Calculated properties

At the DFT-r2SCAN level, a Ni$_{7}$Co$_{2}$Fe$_{3}$(001) slab (C2, No. 5) (12.1 Å thin film) (remark: doubtful: it includes the strain energy of another functional's geometry) shows a surface formation energy of 2.42 J/m^2.
At the DFT-PBEsol level, Ta incorporated on the Zr sublattice (Ta$_{\mathrm{Zr}}$) in Zn$_{3}$NiZr$_{2}$ (P6$_{3}$/mmc, No. 194) (1 of 12 replaced) shows a density of states within about 0.4 eV of the Fermi energy of 0.894 states/eV per atom.
According to DFT-r2SCAN, a neutral Pd-on-Al antisite in Ta2PdAl3 (P63/mmc) (36-atom cell) has a density of states within about 0.4 eV of the Fermi energy of 0.470 states/eV per atom.
Experimentally, bulk HfS0.5Se1.5 (alloy, P-3m1) has a band gap of 1.35 eV (300 K, optical absorption edge). At the HSE06+D3(BJ) level, a 2D sheet of ordered HfS$_{0.5}$Se$_{1.5}$ (P2$_{1}$/m, No. 11) (layer count 2) shows a theoretical bandgap of 1.38 eV.
At the DFT-PBEsol level, a (100) film of PdAuSn6Sb2 (about 12 Å thick (on the ordered crystal's own axes), with Bi for the outermost Sn) shows a theoretical bandgap of 0.00 eV.
At the DFT-PBEsol level, Ga incorporated on the Pt sublattice (Ga$_{\mathrm{Pt}}$) (site 1 of 3) in CuNi$_{4}$Pt$_{5}$ (P4/mmm, No. 123) (x_Ga = 20%) shows a lattice constant a of 2.712 Å, a cell parameter along the c axis of 17.25 Å, an average distance from the impurity site to the 12 nearest atoms of 2.536 Å and an atomic volume change ΔΩ/Ω$_{0}$ of -1.883 %.
According to BEEF-vdW, Sc substituting for Ba (20-fold site) in orthorhombic Ba2SiO4 (Pnma) (1 in 8) has a total spin magnetic moment of the cell of 0.999 μB and a largest atomic spin magnetic moment of 0.530 μB.
At the PET-MAD-S 1.6 (machine-learned potential) level, Zn incorporated on the As sublattice (Zn$_{\mathrm{As}}$) in Cu$_{3}$AsS$_{4}$ (I$\bar{4}$2m, No. 121) (1 of 5 replaced) shows a substitution energy of -1.03 eV.
At the DFT-r2SCAN level, Ga$_{2}$SbBi (P$\bar{4}$m2, No. 115) shows a lattice constant a of 4.405 Å and a cell parameter along the c axis of 6.290 Å.
According to DFT-PBEsol, a neutral Al-on-Fe antisite in FeAlGe (I4mm) (27-atom cell, from the pure elements) has an energy of formation of 2.88 eV.
At the DFT-r2SCAN level, a neutral Bi antisite on the Y site (Bi$_{\mathrm{Y}}$) in Bi$_{3}$Y$_{4}$ (I$\bar{4}$3d, No. 220) (28-atom supercell, Y-rich conditions) shows an energy of formation of 3.59 eV.
At the SCAN level, a neutral Pt vacancy in BaPtAl6 (P4/mmm) (32-atom cell, from the pure elements) (remark: doubtful: it includes the strain energy of another functional's geometry) shows an energy of formation of 4.97 eV.
According to DFT-HSE06, the (10-10) surface of ScZr8 (P6/mmm) (14.9 Å film) has an electron work function of 4.29 eV.
At the r²SCAN+D3(BJ) level, TiAsS4 (P2/m) shows a density of states within about 0.2 eV of the Fermi energy of 0.329 states/eV per atom.
According to r²SCAN+rVV10, a neutral Al vacancy (site 1 of 2) in Ti5CuAl4 (P4/mmm) (40-atom cell) has a density of states within about 0.4 eV of the Fermi energy of 0.852 states/eV per atom.
At the TM level, an AgAuHf(100) slab (P4/nmm, No. 129) (10.3 Å thin film) shows a theoretical bandgap of 0.00 eV.